r2SCAN predicts that the Mg3Rh2F12 (110) surface (space group P-42_1m, no. 113) has an E_ads of CO (this calculation's functional) of -2.52 eV.
a learned potential, on slabs that it relaxed and DFT didn't predicts that KMn8O16 (space group P4/n, no. 85) has an average surface energy of the equilibrium crystal shape from slabs relaxed with a machine-learned potential rather than DFT of 0.73 J/m2, an area fraction of the dominant facet family in the Wulff shape (MLIP-relaxed slabs, no DFT relaxation) of 69 %, an equilibrium crystal shape (ECS) flatness (slabs relaxed by ML potential, not DFT) of 1, an elongation of the equilibrium crystal shape from slabs relaxed with a machine-learned potential rather than DFT of 2.25 and a sphericity Ψ of the Wulff construction from slabs optimized with a machine-learned interatomic potential and not with DFT of 0.83.
r2SCAN+rVV10 predicts that SrBi2O4 (space group P4_2/mbc, no. 135) has an atomic volume of 21 Å3/atom.
r2SCAN+rVV10 gives Ag12Cd5Sn5TcSiTe12Se12 (space group C2, no. 5) a ρ of 5.87 g/cm^3, an energy above the lowest-energy combination of other phases of 114 meV atom⁻¹, a crystal binding energy relative to isolated atoms of 3.07 eV atom⁻¹ and a DOS at the Fermi level of 0.01 per eV per atom.
r2SCAN+rVV10 predicts that La8CoTe7 (space group Fm-3m, no. 225) has an atomic volume of 33 Å3/atom.
Measurements on CaSi (Cmcm) find a density of 2.39 g/cm³. r2SCAN gives CrB-type CaSi (space group Cmcm) a ρ of 2.39 g/cm^3, an energy above the lowest-energy combination of other phases of -63 meV atom⁻¹, a crystal binding energy relative to isolated atoms of 3.99 eV atom⁻¹ and a DOS at the Fermi level of 0.37 per eV per atom.
r2SCAN predicts that Mg3Hf3Ni15Si7 (space group R3m, no. 160) has a magnetic moment per atom of 0.0 Bohr magnetons per atom.
r2SCAN gives Sc3Sb2 (space group P4/nmm) a ρ of 5.18 g/cm^3, an energy above the lowest-energy combination of other phases of 17 meV atom⁻¹, a crystal binding energy relative to isolated atoms of 4.41 eV atom⁻¹ and a DOS at the Fermi level of 0.41 per eV per atom.
HSE06 predicts that NbSbO5 (space group P-1, no. 2) has a calculated minimum direct band gap of 4.28 eV.
r2SCAN+rVV10 gives Pt9As6Te2 (space group Fm-3m) an E_f of -0.3 eV atom⁻¹.
r2SCAN gives Hf3BOTe (space group Pmma) an atomic volume of 16 Å3/atom.
r2SCAN+rVV10 gives Li2Mg3BeIn2Te8 (space group P1) an atomic volume of 31 Å3/atom.
HSE06 gives CaMgTiO4 (space group Pnma) a calculated band gap of 6.2 eV.
r2SCAN gives NbNi5 (space group F-43m, no. 216) an E_f of -0.2 eV atom⁻¹.
PBEsol predicts that IrTa3W2CN3 (space group Pmm2, no. 25) (rich: C) has a γ (most stable face and termination, C-rich limit) of 2.72 J/m2 and a work function of the most stable termination of the lowest-energy surface in the C-rich limit of 4.79 eV.
Experiment gives PdS2 (Pbca) a band gap of 0.7 eV. HSE06 gives palladium disulfide (PdS2) (space group P2_1/c, no. 14) a calculated band gap of 1.5 eV.
r2SCAN predicts that the Zr3AlGe2Si3 (210) surface (space group Fdd2, no. 43) has a specific surface energy of 1.4 J/m2.
HSE06 predicts that Zn2Ta2NF11 (space group Fmmm, no. 69) (non-spin-polarized) has an E_f of -2.8 eV atom⁻¹.
the study of a defect (r2SCAN+rVV10, against HSE06's band edges) predicts that Si on P's site in CuPS3 (space group P42/mnm) has a defect formation energy at mid-gap under the most favorable growth conditions of 0.12 eV.
r2SCAN predicts that Nb2MoCN2 (space group Amm2, no. 38) has a ρ of 8.32 g/cm^3, an energy above the lowest-energy combination of other phases of 32 meV atom⁻¹, a crystal binding energy relative to isolated atoms of 6.86 eV atom⁻¹ and a DOS at the Fermi level of 0.15 per eV per atom.
HSE06 predicts that Sr3GaN3 (space group P2_1/c, no. 14) has a calculated band gap of 2.8 eV.
r2SCAN gives Ba4Ca8H21F3 (space group P-62m) a shear modulus of elasticity of 28 GPa and a Young's modulus (Y) of 70 GPa.
r2SCAN predicts that NaHf2V2Ge2O (space group P4/nmm, no. 129) has an E_f of -1.1 eV atom⁻¹.
r2SCAN+rVV10 predicts that the Cd2GeTe4 (103) surface (space group I-4, no. 82) has a specific surface energy of 0.5 J/m2.